DFT results

MnFe7 [P2/m], +1% biaxial strain parallel to (001)
functional: LDA
magnetic moment: 1.98 Bohr magnetons per atom

Nb2TiVS8 [Cm]
functional: AM05
magnetic moment: 0.05 Bohr magnetons per atom

Fe2AlB2 [Cmmm], +1.6% biaxial strain parallel to (001)
functional: PBE
magnetic moment: 0.51 Bohr magnetons per atom
expt.: Fe2AlB2 (Cmmm): net moment = 0.48 μB/atom (at 2 K, by magnetometry, on a single crystal)

FeNi2 [Cmcm]
functional: LDA
magnetic moment: 1.36 Bohr magnetons per atom
expt.: FeNi2 (alloy, Fm-3m): saturation moment per atom = 1.444 μB (2 K, SQUID)

LiMnO2 [Pmmn], +1.5% biaxial strain in the (010) plane, other dimensions held
functional: PBEsol
magnetic moment: 0.00 Bohr magnetons per atom

FePtNi [I4mm]
functional: r²SCAN
magnetic moment: 1.38 Bohr magnetons per atom

CoZnO3 [R-3]
functional: LDA+U
magnetic moment: 0.20 Bohr magnetons per atom

BaMnAu2 [P4/mmm], +0.5% biaxial strain parallel to (110)
functional: PBE
magnetic moment: 1.06 Bohr magnetons per atom

CaPb9Co2 [P6/mmm]
functional: PBE
magnetic moment: 0.15 Bohr magnetons per atom

MnTiO3-I, shear strain of +3.38% between the [1-100] and [11-20] directions
functional: LDA
magnetic moment: 0.00 Bohr magnetons per atom

LiCrO2 [C2/m]
functional: rev-vdW-DF2
magnetic moment: 0.00 Bohr magnetons per atom

ZrVN2 [Pmm2]
functional: r²SCAN
magnetic moment: 0.25 Bohr magnetons per atom

VMoTe4 [P-6m2], fixed WMoTe4 cell
functional: PBE
magnetic moment: 0.16 Bohr magnetons per atom

K4CrPtF12 [R-3m]
functional: PW91
magnetic moment: 0.11 Bohr magnetons per atom

Ca2TiRuO6 [Pmm2]
functional: revTPSS
remark: doubtful
magnetic moment: 0.07 Bohr magnetons per atom

Pt3CoNi8 [Pmmm]
functional: r²SCAN
magnetic moment: 0.78 Bohr magnetons per atom

RuNbO4 [Cmmm]
functional: SCAN
magnetic moment: 0.17 Bohr magnetons per atom

CoNi2Cu [P2/m]
functional: PBE
magnetic moment: 0.69 Bohr magnetons per atom

VNb2TaO8 [Cmm2]
functional: PBEsol
magnetic moment: 0.26 Bohr magnetons per atom

SrCeH6 [R-3m], shear strain of +2.25% between the [0001] and [1-100] directions
functional: PBEsol
magnetic moment: 0.02 Bohr magnetons per atom

RuCo7 [Amm2], +2% uniaxial strain along [010]
functional: PBE
magnetic moment: 1.42 Bohr magnetons per atom

CuSnO2 [I4mm]
functional: LDA
remark: doubtful
magnetic moment: 0.00 Bohr magnetons per atom

L12 FeNi3 [Pm-3m]
functional: AM05
magnetic moment: 1.19 Bohr magnetons per atom
expt.: saturation moment per atom = 1.22 μB (single crystal, 300 K, atomically ordered, volume magnetization)

CoHf3O4F6 [Fm-3m]
functional: r²SCAN
magnetic moment: 0.00 Bohr magnetons per atom

NaBe3NiF9 [P-6c2]
functional: r²SCAN
magnetic moment: 0.14 Bohr magnetons per atom

CdMnZnS3 [Imm2], +1.5% biaxial strain in the (001) plane
functional: SCAN
magnetic moment: 0.00 Bohr magnetons per atom

Co3NiGe2 [Pm], +4.5% shear strain between [100] and [010]
functional: PBEsol
magnetic moment: 0.25 Bohr magnetons per atom

V3MoO6 [R3], +2.4% biaxial strain parallel to (0001)
functional: HSE06
remark: doubtful
magnetic moment: 0.30 Bohr magnetons per atom

EuNi2As2 [I4/mmm], -1.6% biaxial strain parallel to (001)
functional: PBE
magnetic moment: 1.36 Bohr magnetons per atom

Fe4Co3Pt [P4/mmm]
functional: PBE
magnetic moment: 2.06 Bohr magnetons per atom

MnHg [P4/mmm], fixed PdHg cell
functional: PBE
magnetic moment: 1.89 Bohr magnetons per atom

W2RhCo5 [Amm2], (100) plane strained biaxially by +3%, remaining dimensions unchanged
functional: PBEsol
magnetic moment: 0.22 Bohr magnetons per atom